Computed values

| compound | symmetry | case | experimental value | theory | remark | result |
|---|---|---|---|---|---|---|
| orthorhombic Ba2SrZr3O9 | Cmmm, orthorhombic | - | - | MACE-MPA-0 (machine-learned potential) | - | lowest optical phonon frequency at Γ (imaginary shown as negative) -65.89 1/cm |
| monoclinic LiCS2 | P21/c, monoclinic | - | - | GGA-PBEsol | - | D_calc 2.050 g cm⁻³; mean nearest-neighbour distance 1.834 Å; cell parameter a 3.669 Å; b 7.345 Å; c 9.985 Å; conventional unit cell angle β 90.93 degrees |
| tetragonal Cu2HfVO4 | P4/mmm, tetragonal | at 8 gigapascals | - | GGA-PBEsol | - | DOS within ~0.2 eV of E_F 0.334 states/eV per atom; spin polarization near E_F 36.19 %; highest spin moment of any atom 2.039 Bohr magnetons |
| HfZr2Ni3 | Amm2 | - | - | PET-OMat-S (machine-learned potential) | - | lowest optical phonon frequency at Γ (imaginary shown as negative) 70.25 1/cm |
| hcp Ru | P63/mmc, hexagonal | +2.25% biaxial (0001) strain at constant perpendicular cell length | - | WC | - | DOS within ~0.2 eV of E_F 0.833 states/eV per atom; average electron speed at the Fermi level 6.478 10⁵ m/s |
| BaSrTi2O6 | Amm2 | - | - | rigid-ion Morse (force field) | doubtful | volume per atom 12.4 Å^3/atom |
| Hf2NiCu | Amm2 | +0.8% biaxial strain in the (010) plane | - | GGA-PBEsol | - | average electron speed at the Fermi level 2.144 10⁵ m/s; strain energy E_s 1.247 meV per atom |
| tetragonal Cu2CoSiS4 | I-42m, tetragonal | at 5 gigapascals | Cu2CoSiS4 (I-42m) at ambient pressure: volume = 17.87 Å³/atom (diffraction) | MACE-MPA-0 (machine-learned potential) | - | volume per atom 16.7 Å^3/atom |
| CoNiCu2 | P4mm | -3.6% biaxial strain in the (001) plane, other dimensions held | - | DFT-LDA | - | mean nearest-neighbour distance 2.354 Å; minimum distance from Cu to its nearest neighbors 2.359 Å; longest Cu–X distance (X = first-shell neighbor) 2.450 Å |
| orthorhombic In2GaSbAs2 | Imm2, orthorhombic | - | - | WC | - | lowest optical phonon frequency at Γ (imaginary shown as negative) 50.04 1/cm |
| galena (PbS) | - | ε_[001] = -1.5%, uniaxial | - | DFT-LDA | - | lowest optical phonon frequency at Γ (imaginary shown as negative) 82.11 1/cm |
| Sc2InN3 | C2/m | C2/m order with 44% unlike pairs | - | GGA-PBEsol | - | volume per atom 11.7 Å^3/atom |
| orthorhombic CaSn | Cmcm, orthorhombic | - | - | PET-OMat-S (machine-learned potential) | - | volume per atom 30.8 Å^3/atom |
| trigonal YScGaN3 | P3m1, trigonal | - | - | DFT-LDA | doubtful: it includes the strain energy of another functional's geometry | E_form -1.50 eV per atom |
| SrCaGaTaO6 | I-4 | +3.6% biaxial strain in the (001) plane | - | PBE0@PBE | - | calculated minimum direct energy gap 6.747 eV |
| hexagonal Co2PdNiP2 | P-62m, hexagonal | - | - | GGA-PBE | - | DOS within ~0.4 eV of E_F 0.568 states/eV per atom |
| MgBa6Sc | P-6m2 | - | - | GGA-PBE | - | volume per atom 49.7 Å^3/atom |
| NaRuO2 | R-3m | -1.5% uniaxial strain along [0001] | - | GGA-PBE | without LO-TO splitting | maximum zone-center phonon frequency (no LO-TO splitting) 464 1/cm |
| trigonal AgCu2Sn | P3m1, trigonal | - | - | GGA-PBEsol | doubtful | DOS within ~0.2 eV of E_F 0.330 states/eV per atom |
| BaSb2Te4 | - | sheet, on the lattice of PbSb2Te4 | - | GGA-PBEsol | - | mean nearest-neighbour distance 3.091 Å; thickness between the outermost atoms 11.80 Å; average Ba-site bond length (6 nearest neighbors) 3.390 Å |
| ZrS2 | P21/c | -1.2% biaxial strain in the (001) plane | - | GGA-PBEsol | - | CBM effective mass 0.50 mₑ |
| orthorhombic Ag3Cu3Sn2 | Pmm2, orthorhombic | - | - | revPBE | - | DOS within ~0.2 eV of E_F 0.282 states/eV per atom |
| rhombohedral YLuSe2F2 | R-3m, rhombohedral | (0001) in-plane biaxial strain of -0.8% | - | GGA-PBE | - | volume per atom 20.7 Å^3/atom |
| rhombohedral Ca2N | R-3m, rhombohedral | - | - | rev-vdW-DF2 | - | E_form -0.90 eV per atom |